When unstrained GaAs (F-43m) is measured, the volume is 22.59 Å³/atom (diffraction).
Task: estimate the Tersoff (force field) result for wurtzite GaAs (P63mc) (+1% biaxial strain in the (10-10) plane).
Answer: volume 23 A^3/atom